First-principles data

Li3RhO4 in Cmmm, under biaxial strain of -2% in the (010) plane | LDA | maximum site-projected spin moment: 0.863 Bohr magnetons
Ba2IrZnO6 in Fm-3m, under biaxial strain of +2% in the (001) plane | SCAN+rVV10 (remark: not the ground state) | maximum site-projected spin moment: 1.507 Bohr magnetons
Cu2SnSiO6 in Pmm2, +0.75% shear, axes [100] and [010] | HSE06 (remark: not the ground state) | maximum site-projected spin moment: 0.773 Bohr magnetons | strain energy: 0.041 meV atom⁻¹ | stress in shear: 0.128 GPa
CaMnCr4Se8 in F-43m, ε_[111] = -0.5%, uniaxial | HSE06 | maximum site-projected spin moment: 4.554 Bohr magnetons | strain energy: 0.128 meV atom⁻¹ | uniaxial stress (+ tensile, − compressive): -0.354 GPa
β-Co2As2O7, P = 5 GPa | HISS | maximum site-projected spin moment: 2.727 Bohr magnetons
CaMgVI6 in P312, under biaxial strain of +2% in the (0001) plane | LDA | maximum site-projected spin moment: 2.490 Bohr magnetons
LaFeF6 in Fm-3m, under biaxial strain of -1.6% in the (110) plane | r²SCAN | maximum site-projected spin moment: 4.180 Bohr magnetons | strain energy: 3.879 meV atom⁻¹ | mean in-plane stress σ_∥ (positive = tensile): -2.045 GPa
MoTlOCl4 in C2, under biaxial strain of +1.5% in the (100) plane | rVV10 | maximum site-projected spin moment: 0.455 Bohr magnetons | strain energy: 1.366 meV atom⁻¹ | mean in-plane stress σ_∥ (positive = tensile): 0.586 GPa
Na2Fe2OS2 in I4/mmm | HSE06 | maximum site-projected spin moment: 3.496 Bohr magnetons
NbMoSeTe3 in P3m1 | optB86b-vdW (remark: doubtful: a missing or small moment may come from starting with too little spin, or none) | maximum site-projected spin moment: 0.027 Bohr magnetons
OsAlO4 in P21/c | HSE12s | maximum site-projected spin moment: 0.585 Bohr magnetons
In3TiAl2Sb6 in Pmm2 | HISS | maximum site-projected spin moment: 1.041 Bohr magnetons
CaFeOSe in P21 | PBE0 | maximum site-projected spin moment: 3.511 Bohr magnetons; vs experiment: CaFeOSe (Cmc21): ordered moment = 3.52 μB (for Fe, 5 K, powder neutron diffraction)
SrVF6 in R-3m, under biaxial strain of +1% in the (11-20) plane | HSE06 | maximum site-projected spin moment: 0.828 Bohr magnetons | strain energy: -1.386 meV atom⁻¹ | mean in-plane stress σ_∥ (positive = tensile): -0.177 GPa
InSnCrF6 in P3 | LDA | maximum site-projected spin moment: 2.698 Bohr magnetons
CrGaNb2O8 in C2/m | B3PW91 | maximum site-projected spin moment: 2.844 Bohr magnetons
K2FeGeTe4 in I-42m, uniaxial strain ∥ [001]: +1%, transverse dimensions constant | r²SCAN | maximum site-projected spin moment: 3.522 Bohr magnetons | strain energy: 0.622 meV atom⁻¹ | uniaxial stress (+ tensile, − compressive): 0.595 GPa
RbRuF6 in R-3m | SCAN | maximum site-projected spin moment: 2.182 Bohr magnetons
Sr2CoO2Cl2 in I4/mmm | HISS | maximum site-projected spin moment: 2.665 Bohr magnetons
Mn2CoAl in F-43m | WC | maximum site-projected spin moment: 2.836 Bohr magnetons
MnCN2 in R-3m | PBEsol | maximum site-projected spin moment: 4.087 Bohr magnetons
MnO in Cmc21 | PBEsol (remark: doubtful: it relaxed to a cell whose proportions differ from the given one's by over 8%) | maximum site-projected spin moment: 3.713 Bohr magnetons; vs experiment: MnO (Fm-3m): ordered moment = 4.79 μB (for Mn)
CaMnSi2O6 in R-3, ε_[11-20] = -2%, uniaxial | r2SCAN+rVV10 | maximum site-projected spin moment: 4.406 Bohr magnetons | strain energy: 1.805 meV atom⁻¹ | uniaxial stress (+ tensile, − compressive): -2.291 GPa
NiSnO3 in R-3 | vdW-DF2 | maximum site-projected spin moment: 1.588 Bohr magnetons
Ca5VO6 in C2/m, ε_[010] = +2%, uniaxial | HSE06 (remark: not the ground state) | maximum site-projected spin moment: 2.463 Bohr magnetons | strain energy: 3.160 meV atom⁻¹ | uniaxial stress (+ tensile, − compressive): 3.849 GPa
Sr2RuAlO6 in Fm-3m, under biaxial strain of +0.5% in the (001) plane | HSE06 (remark: not the ground state) | maximum site-projected spin moment: 1.781 Bohr magnetons | strain energy: 0.596 meV atom⁻¹ | mean in-plane stress σ_∥ (positive = tensile): 1.668 GPa
CuV2O6 in P-1, ε_[001] = -1%, uniaxial | HSE06 | maximum site-projected spin moment: 0.768 Bohr magnetons | strain energy: 0.271 meV atom⁻¹ | uniaxial stress (+ tensile, − compressive): -0.574 GPa; vs experiment: unstrained CuV2O6 (triclinic, P-1): ordered moment = 0.72 μB (for Cu, 0 K, powder neutron diffraction with NMR extrapolation)
Co3Nb2O8 in P-1 | r²SCAN | maximum site-projected spin moment: 2.619 Bohr magnetons
AgCuF6 in P312, +2.4% shear, axes [11-20] and [1-100] | PBEsol | maximum site-projected spin moment: 0.620 Bohr magnetons | strain energy: 0.545 meV atom⁻¹ | stress in shear: 0.607 GPa
HfVPtS6 in P3m1 | OFR2 | maximum site-projected spin moment: 1.234 Bohr magnetons
GdOH in P4/nmm | PBEsol+SOC | maximum site-projected spin moment: 6.748 Bohr magnetons | highest atom-resolved orbital moment m_L in absolute value: 0.013 Bohr magnetons
VPbO2 in R-3m, uniaxial strain ∥ [11-20]: +2%, transverse dimensions constant | r²SCAN | maximum site-projected spin moment: 1.588 Bohr magnetons